Crystal	Space group	System	Method	Remark	Result	lab value
Sr3Sb2O3Te3	R3m	-	r²SCAN+rVV10	-	magnetic moment per atom 0.00 Bohr magnetons per atom	-
LiSr2AuSb2	P-6m2	-	DFT-LDA	-	mass per unit volume 6.60 g/cc; total DOS at the Fermi energy 0.01 per eV per atom	-
Ti$_{3}$CAs	Cmcm	-	r2SCAN meta-GGA	-	solar absorptance of a flat surface 47 %; plasmonic quality factor −ε$_{1}$/ε$_{2}$ at 532 nm 0.00; power reflection coefficient at 532 nm 47 %; T$_{vis}$ (daylight, 10 nm thick film) 28 %; reflectance contrast between polarisations at 532 nm 3 points; second-largest principal plasma energy ħω_p as a fraction of the largest 0.71	-
NbBaO$_{2}$N	Pmc2$_{1}$	-	r²SCAN+rVV10	-	E$_{f}$ -2.62 eV atom⁻¹	-
SrHg2O2	C2/m	-	a fit to the RPA's screening (on r²SCAN's bands)	-	screening parameter 1.30 Å⁻¹	-
AlLiP$_{2}$S$_{6}$	Fdd2	temperature: 300	Boltzmann equation in r²SCAN	-	avg. lattice thermal conductivity (LTC) at room temperature with the r2SCAN meta-GGA 1.19 W/(m K); lattice thermal conductivity along the least conductive direction at room temperature (BTE, r2SCAN) 0.74 W/(m K); ratio of largest to smallest principal lattice thermal conductivity at room temperature from the phonon Boltzmann equation at the r²SCAN level 2.12; r2SCAN Boltzmann-equation mean phonon linewidth relative to frequency at room temperature 7.2 %; fraction of the phonon thermal conductivity carried by interband tunneling at room temperature (r2SCAN BTE) 28 %	-
Hg3SnF6	P21/c	gap: G0W0, wavelength: 589, thickness: 500	r²SCAN with independent particles and G0W0's gap, where absorption reaches 1 per μm	by direct transitions alone, 0.10 eV above the indirect gap	threshold energy hν for an absorption coefficient of 1 per micron 4.68 eV	-
AgYS$_{2}$	R$\bar{3}$m	-	r2SCAN meta-GGA	-	high-frequency dielectric constant 6.88	-
Th$_{2}$CdN$_{2}$	I4/mmm	-	r2SCAN meta-GGA	-	mass per unit volume 9.09 g/cc; E$_{hull}$ (compound itself excluded from the hull) -7 meV/atom; cohesive energy per atom 5.92 eV atom⁻¹; total DOS at the Fermi energy 0.32 per eV per atom	-
ReAsO6	R-3	-	r2SCAN meta-GGA	-	mass per unit volume 6.92 g/cc; E$_{hull}$ (compound itself excluded from the hull) 100 meV/atom; cohesive energy per atom 4.78 eV atom⁻¹	-
half-Heusler SnPtMn	-	-	r²SCAN+rVV10	-	maximum on-site magnetic moment 4.05 Bohr magnetons; saturation magnetisation μ_0M_s 0.78 T; magnitude of the spin polarization at the Fermi level 26 %	ordered moment 3.52 μB (cubic half-Heusler, for Mn, 2 K, powder neutron diffraction), saturation moment per atom 1.14 μB (C1b)
BaPbCl4	Pmc21	-	at 0 K, r²SCAN	-	largest linear electro-optic coefficient at constant strain 14.34 pm/V; maximum clamped electro-optic figure of merit n³r 100.2 pm/V; largest clamped electro-optic figure of merit n³r/ε with ε along the field 6.42 pm/V	-
NaCON	R$\bar{3}$c	-	HSE06 hybrid DFT	-	calculated VBM–CBM gap 6.31 eV	optical gap 5.06 eV (powder, UV/Vis absorption edge)
barium digermanide	Fd$\bar{3}$m	-	r2SCAN meta-GGA	-	E$_{f}$ -0.40 eV atom⁻¹	-
PtSbAs	P2$_{1}$3	-	HSE06 hybrid DFT	-	calculated VBM–CBM gap 0.35 eV	-
Al$_{2}$OsTc	P4/mmm	-	r2SCAN meta-GGA	-	phonon-limited resistivity along the most conductive direction at room temperature 16.05 μΩ cm; ρ$_{max}$/ρ$_{min}$ over crystal directions 9.98; phonon-limited resistivity at 77 K from the Ziman formula (r2SCAN) 2.90 μΩ cm; phonon-limited (1/ρ)(dρ/dT) at room temperature from r2SCAN 0.382 % per K; electron transport lifetime τ$_{tr}$ at room temperature (Drude model, r2SCAN) 14.6 fs; Drude plasma frequency calculated with r2SCAN 3.83 eV	-